Computed values

crystal, space group, case, theory, remark, result, measured
thenardite (anhydrous sodium sulfate), -, -, r²SCAN, -, a-axis length 5.837 Å; unit-cell parameter b 9.690 Å; length of lattice vector c 12.22 Å; density 2.730 g/cm³; average distance from each atom to its closest neighbor 1.718 Å; d_min(Na–first shell) 2.314 Å, "a = 5.868, b = 9.829, c = 12.302 Å (diffraction, on the paper's own axes), density = 2.698 g/cm³ (thenardite)"
SbRuFe2O6, R3, -, SevenNet-l3i5 (machine-learned potential), without LO-TO splitting, highest optical phonon frequency at Γ 568 cm-1, -
ordered Ge0.2Sn0.8C, R3m, -, SCAN, -, mean density of states in a window of roughly ±0.2 eV centred on EF 0.154 states/eV per atom, -
ordered InSe0.75S0.25, P-6m2, -, PBE+D3(BJ), -, formation enthalpy -0.51 eV/atom, -
ordered In0.5Ga0.5P0.75As0.25, Pmm2, +2% uniaxial strain along [100], GLLB-SC, -, direction-averaged hole mass mh (harmonic mean) 0.174 m_0, -
CdCuO2, R3m, -, PBE, doubtful, d_min(Cu–first shell) 1.972 Å, -
AlCu, P-1, -, EAM (force field), -, volume 13.4 Å3/atom, AlCu (C2/m): volume = 14.03 Å³/atom (diffraction)
V3B2, P4/mbm, +4.5% shear strain between [001] and [100], PBEsol, -, mean density of states in a window of roughly ±0.2 eV centred on EF 0.365 states/eV per atom; energy relative to the unstrained structure 13.59 meV atom⁻¹; shear stress 10.06 GPa, -
zinc(II) oxide, P63/mmc, -, PBEsol+D3, doubtful: it relaxed to a cell whose proportions differ from the given one's by over 8%, volume 12.7 Å3/atom, "ZnO (P63mc): volume = 11.90 Å³/atom (293 K, diffraction)"
FeCo2Ni, P4mm, on the lattice of FeCo2Pd, PBEsol, -, total magnetic moment per atom 1.70 μ_B/atom, -
ordered SnS0.5Se0.5, P4/mmm, -1.6% uniaxial strain along [100], PBE, -, energy relative to the unstrained structure 1.259 meV atom⁻¹; uniaxial stress (tension positive) -0.809 GPa, -
Sr2NbTiO6, P4/mmm, -, BLYP, -, mean density of states in a window of roughly ±0.2 eV centred on EF 0.210 states/eV per atom, -
NiAs-type ScTe, P63/mmc, +3% biaxial strain in the (0001) plane, PET-OMat-S (machine-learned potential), -, lowest optical-branch frequency at the BZ center (negative for an imaginary mode) 112.2 cm-1, -
Sc2InAlN4, Cmmm, +1% uniaxial strain along [100], PBE, -, direction-averaged hole mass mh (harmonic mean) 0.283 m_0; energy relative to the unstrained structure 1.120 meV atom⁻¹; uniaxial stress (tension positive) 3.347 GPa, -
La2Pd2Pb, P4/mbm, -, PBE, -, calculated band gap 0.00 eV, -
ordered GaTe0.5Se0.5, P63mc, -, rev-vdW-DF2, -, elastic stiffness constant C33 33.37 GPa; elastic stiffness constant C44 8.34 GPa; ν_VRH 0.248, -